DFT results

ordered Hf₀.₅Zr₀.₅O₂ (P2₁)
functional: PET-OMat-S (machine-learned potential)
average volume per atom: 11.4 Å3/atom

Cu6Te2SSe3 (P3m1)
functional: GGA-PBEsol
average volume per atom: 20.1 Å3/atom

CdZn5S4TeSe (Cm)
functional: GGA-PBEsol
average volume per atom: 21.9 Å3/atom

Cs2H6SnO6 (R-3)
functional: LDA
average volume per atom: 11.5 Å3/atom

PbSn₃S₄ (Pm3̄m)
functional: GGA-PBEsol
average volume per atom: 24.2 Å3/atom

Co (Fm3̄m)
functional: SevenNet-0 (machine-learned potential)
average volume per atom: 10.9 Å3/atom
measured: volume 11.13 Å³/atom (diffraction)

Mg2Cd2ZnHgTe6 (C2)
functional: PET-MAD-S 1.6 (machine-learned potential)
average volume per atom: 33.5 Å3/atom

hexagonal close-packed Zr
functional: PET-OMAD-S (machine-learned potential)
average volume per atom: 22.5 Å3/atom
measured: volume 23.28 Å³/atom (diffraction)

1T-TaS₂ (P3̄m1)
functional: PBE+D3(BJ)
average volume per atom: 18.5 Å3/atom
measured: TaS2 (Fmm2): volume 35.06 Å³/atom (diffraction)

In3Ga2As3Sb2 (R3m)
functional: GGA-PBE
average volume per atom: 29.9 Å3/atom

zinc-blende Si₀.₅Ge₀.₅ (F4̄3m)
functional: GGA-PBE
average volume per atom: 21.9 Å3/atom

SiGe₂C₅ (I4̄2m)
functional: PET-OMat-S (machine-learned potential)
average volume per atom: 9.9 Å3/atom

LiAgCl2 (P4/mmm)
functional: PW91
average volume per atom: 20.3 Å3/atom

Zn₂PI (R3m)
functional: PBE+D3(BJ)
average volume per atom: 25.1 Å3/atom

hcp Mg (P63/mmc)
functional: r²SCAN
average volume per atom: 22.4 Å3/atom
measured: volume 23.24 Å³/atom (diffraction)

RuTi₂Sr₃O₉ (P3̄m1)
functional: r²SCAN
average volume per atom: 12.0 Å3/atom

1T-PtSe₂
functional: r2SCAN+D3(BJ)
average volume per atom: 20.9 Å3/atom
measured: volume 20.18 Å³/atom (diffraction)

HfSSe (P2/m)
functional: PET-OMAD-S+D3(BJ) (machine-learned potential)
average volume per atom: 21.5 Å3/atom

Hf₃Sb₂S₃ (P6̄2m)
functional: MACE-MPA-0 (machine-learned potential)
average volume per atom: 22.5 Å3/atom

ordered Al₀.₅In₀.₅P (Cm)
functional: GFN1-xTB (tight binding)
average volume per atom: 23.7 Å3/atom

Al₂Ga₃As₂Sb₃ (R3m)
functional: GGA-PBE
average volume per atom: 27.3 Å3/atom

HfTiGe₂Si₂ (F222)
functional: GGA-PBE
average volume per atom: 16.2 Å3/atom

GeSn₂SiO₈ (P3)
functional: GGA-PBE
average volume per atom: 20.5 Å3/atom

rock-salt GaAs (Fm3̄m)
functional: r2SCAN+D3(BJ)
average volume per atom: 18.6 Å3/atom
measured: GaAs (F-43m): volume 22.59 Å³/atom (diffraction)

GeSc₂SeTeS₂ (Imm2)
functional: GGA-PBEsol
average volume per atom: 22.6 Å3/atom

rock-salt RbH (Fm3̄m)
functional: r²SCAN
average volume per atom: 27.1 Å3/atom
measured: volume 27.50 Å³/atom (diffraction)

CaAl2PbSi (P3m1)
functional: GGA-PBE
average volume per atom: 24.5 Å3/atom

ZrHf₄C₄N (Imm2)
functional: PET-MAD-S 1.6 (machine-learned potential)
average volume per atom: 12.5 Å3/atom

KHF₂ (I4/mcm)
functional: SevenNet-0 (machine-learned potential)
average volume per atom: 14.2 Å3/atom
measured: volume 13.68 Å³/atom (diffraction)

ZnSiCS (R3m)
functional: PET-OMat-S (machine-learned potential)
average volume per atom: 14.2 Å3/atom

HgZnS2 (R3m)
functional: GGA-PBEsol
average volume per atom: 22.2 Å3/atom

La₄P₃N (Pm3̄m)
functional: PET-OMAD-S (machine-learned potential)
average volume per atom: 25.0 Å3/atom